DFT results

Compound  Symmetry  Case  Functional  Remark  Result  expt.
MgCd2S3  I-4m2  +1% uniaxial strain along [001]  GLLB-SC  -  calculated direct band gap 3.245 eV  -
BaAg2SnTe4  I222  -  optB88-vdW  -  bulk modulus B_0 26 GPa  -
tetragonal AgCuSc  I4mm  -  BEEF-vdW  -  density of states N(E) averaged over approximately E_F ± 0.2 eV 0.429 states/eV per atom; average electron speed at the Fermi level 4.797 10⁵ m/s  -
LaAu2InO4  P-3m1  -  PBEsol  without LO-TO splitting  highest phonon wavenumber at q = 0 (without LO–TO splitting) 659 cm-1  -
tetragonal Al₂GaPAs₂  I-4m2  -  PBEsol  doubtful  electron band mass 0.34 m_e  -
La2PdCu  Amm2  -  MACE-MPA-0 (machine-learned potential)  -  volume 25.7 A^3/atom  -
orthorhombic AlTa₂HfC₄  Pmmm  -  PET-OMAD-S (machine-learned potential)  -  volume 10.9 A^3/atom  -
cubic Sn₂Ir  Fm-3m  -  MS0  -  density of states N(E) averaged over approximately E_F ± 0.2 eV 0.404 states/eV per atom; average electron speed at the Fermi level 7.988 10⁵ m/s  -
trigonal Zr₂HfBa₃O₉  P-3m1  under +3.38% shear between [0001] and [11-20]  HSE06  -  calculated direct band gap 4.937 eV; E_strain 5.832 meV/atom; shear stress 3.770 GPa  -
monoclinic TeO₂  C2  -  PBEsol  doubtful  lattice parameter along the a axis 7.057 Å; average nearest-neighbor distance 1.932 Å  -
trigonal Zn₂Hg₄S₃Se₃  P3m1  -  r²SCAN  -  lattice parameter along the a axis 4.131 Å; cell parameter along the c axis 20.66 Å; calculated density 6.887 g/cc; average nearest-neighbor distance 2.504 Å  -
monoclinic InMnAg₂O₄  C2/m  -  PBEsol  -  magnetic moment 0.00 μB per atom  -
β-Sn  I41/amd  -3.6% uniaxial strain along [100], other dimensions held  PBEsol  without LO-TO splitting  highest phonon wavenumber at q = 0 (without LO–TO splitting) 150 cm-1  unstrained Sn (beta-Sn, body-centred tetragonal, I41/amd): highest zone-centre phonon 125.1 cm⁻¹ (300 K, Raman scattering)
tetragonal InAlLa₂Sr₄O₂  I4/mmm  -  r²SCAN  -  density of states N(E) averaged over approximately E_F ± 0.2 eV 0.200 states/eV per atom  -
orthorhombic V₂TaHfC₄  Cmmm  -  PBEsol  -  density of states N(E) averaged over approximately E_F ± 0.2 eV 0.486 states/eV per atom; polycrystalline shear modulus in the Voigt-Reuss-Hill approximation 210.0 GPa; VRH-averaged elastic modulus E 509.8 GPa; isotropic Poisson ratio (VRH) 0.214; longitudinal acoustic velocity (polycrystalline average) 7.491 km/s; shear sound speed (polycrystalline) 4.519 km/s  -
orthorhombic NiYC₂  Amm2  -  vdW-DF-C09  -  volume 11.9 A^3/atom  -
orthorhombic AuPt  Pmma  -  EAM (force field)  without LO-TO splitting  highest phonon wavenumber at q = 0 (without LO–TO splitting) 139 cm-1  -
trigonal In₂Te  P-3m1  -  r2SCAN+D3(BJ)  doubtful  average electron speed at the Fermi level 7.498 10⁵ m/s  -
rhombohedral CdCaBr₂  R-3m  -  PBEsol  -  bulk modulus B_0 8 GPa  -
rhombohedral HfCdO₃  R-3  (10-10) biaxial strain, ε = +0.8%  PET-OMAD-S (machine-learned potential)  without LO-TO splitting  highest phonon wavenumber at q = 0 (without LO–TO splitting) 632 cm-1  -
hexagonal ScHf₂N  P6₃/mmc  -  PET-OMAD-S (machine-learned potential)  -  volume 17.1 A^3/atom  -
monoclinic Zn₂HgCd₃Te₆  Cm  (100) biaxial strain, ε = +2%  HSE06  -  calculated direct band gap 1.208 eV; E_strain 3.865 meV/atom; mean in-plane stress σ_∥ (positive = tensile) 0.921 GPa  -
MgScIrNi  F-43m  -  PBEsol  -  lowest zone-centre optic mode frequency (negative when imaginary) 140.9 cm-1; electron-phonon coupling constant λ 0.086; electron mean free path at 300 K 26.03 nm  -
zincblende MgSe  F-43m  (001) biaxial strain, ε = -1.2%  WC  -  E_strain 1.067 meV/atom; mean in-plane stress σ_∥ (positive = tensile) -0.545 GPa  -
rhombohedral PbZnF₆  R-3  -  PBE0+SOC  -  lowest zone-centre optic mode frequency (negative when imaginary) 91.20 cm-1  -
hexagonal InCuZr  P6₃mc  in the ZrAuIn lattice  r²SCAN  -  average nearest-neighbor distance 2.784 Å; mean Cu-site bond distance (CN = 7) 2.804 Å  -
orthorhombic HfGe₂  Fddd  -  PET-OMat-S (machine-learned potential)  without LO-TO splitting  highest phonon wavenumber at q = 0 (without LO–TO splitting) 225 cm-1  -
zincblende CdSe  F-43m  +2% (110) biaxial strain, out-of-plane dimension fixed  LDA  -  E_strain 7.939 meV/atom; mean in-plane stress σ_∥ (positive = tensile) 2.418 GPa  -
monoclinic AgMgSe₂O₆  C2/m  -  r²SCAN  -  lattice parameter along the a axis 8.337 Å; lattice parameter b 5.442 Å; cell parameter along the c axis 6.479 Å; calculated density 4.374 g/cc; average nearest-neighbor distance 1.768 Å; cell angle beta (conventional cell) 94.11 °  -
rhombohedral IrTi₃Sc₂  R-3m  -  HSE06  -  bulk modulus B_0 118 GPa  -
hexagonal ReB₂  P6₃/mmc  -  LDA  -  density of states N(E) averaged over approximately E_F ± 0.4 eV 0.368 states/eV per atom  -
orthorhombic IrCoZr₂La  Cmcm  -  r²SCAN  -  lowest zone-centre optic mode frequency (negative when imaginary) 36.89 cm-1  -